Computed values

Q: What does r²SCAN-L give for cubic Rh-Sn-Pb compound Rh4Sn3Pb5 [No. 215]?
A: The V/N is 23.7 Å3/atom.

Q: What does HSE06 give for orthorhombic Cd2HgSTe2 [No. 44]?
A: The calculated direct gap E_g,dir is 0.886 eV.

Q: What does PBEsol+SOC give for Ti2ZrVGe2 [P-4m2] (-1.5% biaxial strain in the (001) plane)?
A: The average DOS within approximately ±0.2 eV of the Fermi level is 0.852 states/eV per atom.

Q: What does SevenNet-0 (machine-learned potential) give for monoclinic titanium hafnium tantalum germanide (TiHfTaGe6) [No. 3]?
A: The V/N is 16.7 Å3/atom.

Task: estimate the PBEsol result for tetragonal Nb-Au compound NbAu4 [No. 87] (uniaxial strain ∥ [001]: -1.6%).
Answer: average DOS within approximately ±0.2 eV of the Fermi level 0.969 states/eV per atom, strain energy E_s 0.859 meV/atom and axial stress under uniaxial loading (tensile positive) -0.875 GPa

Measurements on NbN (phase not stated) find an electron–phonon coupling constant of 0.95 (femtosecond pump-probe reflectivity).
Task: estimate the PBEsol result for NbN [Cm].
Answer: EPC constant λ 0.523 and mean free path l_e of conduction electrons at 300 K 3.730 nm

In the lab, unstrained VPt2 (Immm) shows a volume of 14.39 Å³/atom (diffraction).
Task: estimate the r²SCAN+SOC result for MoPt2-type VPt2 [No. 71] (biaxial ε_∥ = -0.75%, (010) plane).
Answer: V/N 14.3 Å3/atom

Q: What does r²SCAN+D3(BJ) give for Sn2SSeTe2 [P3m1] (-1% biaxial strain in the (0001) plane) (remark: without LO-TO splitting)?
A: The highest optical phonon frequency at Γ is 284 cm-1.

Task: estimate the PET-MAD-S 1.6 (machine-learned potential) result for Sn2Cd4SeTe5 [P3m1] (on the lattice of Sn2Ge4SeTe5) (remark: without LO-TO splitting).
Answer: highest optical phonon frequency at Γ 135 cm-1

Experiment gives YMn2Si2 (I4/mmm) an ordered moment of 2.4 μB (for Mn).
Q: What does PBEsol+SOC give for YMn2Si2 [I4/mmm]?
A: The average DOS within approximately ±0.2 eV of the Fermi level is 0.538 states/eV per atom, the maximum spin magnetic moment on a single atom is 1.784 Bohr magnetons and the maximum on-site orbital magnetic moment (absolute value) is 0.028 Bohr magnetons.

Task: estimate the PBEsol result for rhombohedral strontium palladium antimonide (SrPd2Sb) [No. 166].
Answer: bulk resistivity × MFP, directional mean 16.00 10⁻¹⁶ Ω m², basal-plane resistivity scaling figure of merit (ρ_0λ) 11.36 10⁻¹⁶ Ω m², c-axis resistivity scaling figure of merit (ρ_0λ) 87.88 10⁻¹⁶ Ω m², Poisson's ratio (Hill) 0.309, polycrystalline longitudinal elastic wave velocity v_l 3.672 km/s and polycrystalline transverse sound velocity 1.929 km/s

Task: estimate the MACE-MPA-0 (machine-learned potential) result for rhombohedral Sr-Ir-Zn compound Sr2IrZn [No. 160].
Answer: ΔH_f -0.32 eV atom⁻¹

Q: What does WC give for orthorhombic Al-Ru-Ga compound AlRuGa [No. 63] (using the MgRuGa cell parameters)?
A: The calculated energy gap is 0.00 eV.

In the lab, unstrained MnCoNiSn (F-43m) shows a saturation moment per atom of 1.2 μB (5 K, magnetisation isotherm to 50 kOe).
Task: estimate the HISS result for cubic Mn-Co-Ni-Sn compound MnCoNiSn [No. 216] (using the MnCoNiAl cell parameters).
Answer: magnetic moment per atom 1.50 μB per atom

Q: What does r²SCAN+SOC give for monoclinic Y-Zn-Ga compound Y3Zn2Ga [No. 12]?
A: The average DOS within approximately ±0.4 eV of the Fermi level is 0.668 states/eV per atom.

Q: What does PBEsol give for tetragonal Mo-Rh-Zn compound MoRh2Zn [No. 123]?
A: The V/N is 13.7 Å3/atom.

Task: estimate the evGW0@r²SCAN result for GaAl2Sb3 [P3m1] (at 6 GPa).
Answer: calculated energy gap 1.49 eV

Q: What does HSE06 give for cubic hafnium palladium germanide (HfPdGe) [No. 216]?
A: The calculated direct gap E_g,dir is 2.030 eV.

Task: estimate the r2SCAN result for trigonal zinc niobium fluoride (ZnNbF6) [No. 149] (P = 10 GPa) (remark: without LO-TO splitting).
Answer: highest optical phonon frequency at Γ 655 cm-1

Q: What does HSE06 give for rhombohedral sodium lithium aluminum oxide (NaLiAl2O4) [No. 166] (1/1 SL)?
A: The calculated energy gap is 7.44 eV.

Q: What does PBEsol give for trigonal beryllium cadmium zinc sulfide (Be3CdZn2S6) [No. 156]?
A: The ΔH_f is -0.85 eV atom⁻¹.

Task: estimate the vdW-DF-cx result for monoclinic niobium cadmium iodide (NbCdI4) [No. 12].
Answer: average DOS within approximately ±0.2 eV of the Fermi level 0.705 states/eV per atom

Task: estimate the r2SCAN result for orthorhombic barium calcium sulfide (Ba3CaS4) [No. 65].
Answer: hole conductivity effective mass (directional harmonic mean) 0.596 m_e

Task: estimate the PBEsol result for orthorhombic calcium palladium gallium silicide (CaPdGa2Si) [No. 44].
Answer: average DOS within approximately ±0.2 eV of the Fermi level 0.311 states/eV per atom, G_H 37.62 GPa, E_Hill 98.93 GPa, orientationally averaged unscreened plasma frequency 4.962 eV, bulk resistivity × MFP, directional mean 15.79 10⁻¹⁶ Ω m² and Poisson's ratio (Hill) 0.315

Task: estimate the r2SCAN result for dolomite-type BaB2SnO6 (biaxial ε_∥ = -1.5%, (0001) plane).
Answer: V/N 12.8 Å3/atom

Q: What does PBEsol+D3 give for orthorhombic Ba2La2Cu2S4TeSe [No. 38]?
A: The ΔH_f is -1.72 eV atom⁻¹.

In the lab, unstrained HgS (F-43m) shows a volume of 25.05 Å³/atom (diffraction).
Task: estimate the PET-OMAD-S+D3(BJ) (machine-learned potential) result for beta-HgS (biaxial ε_∥ = +1%, (001) plane).
Answer: V/N 24.6 Å3/atom

Q: What does AM05 give for rutile FeO2 (remark: not the ground state; doubtful)?
A: The calculated energy gap is 0.00 eV.

Q: What does HISS give for hexagonal vanadium copper selenide (VCuSe2) [No. 186] (remark: doubtful: the run may have ended in a false, metastable or unconverged electronic or spin state)?
A: The calculated direct gap E_g,dir is 0.569 eV and the hole conductivity effective mass (directional harmonic mean) is 0.490 m_e.

Task: estimate the RPA@r²SCAN result for trigonal NaGeSb [No. 156].
Answer: ΔH_f -0.23 eV atom⁻¹

Q: What does PBEsol give for rhombohedral thallium indium chloride (TlInCl3) [No. 146] (biaxial ε_∥ = -0.75%, (0001) plane)?
A: The V/N is 31.1 Å3/atom.

Q: What does PET-OMat-S (machine-learned potential) give for AlGa3SbAs3 [Pm]?
A: The V/N is 25.2 Å3/atom.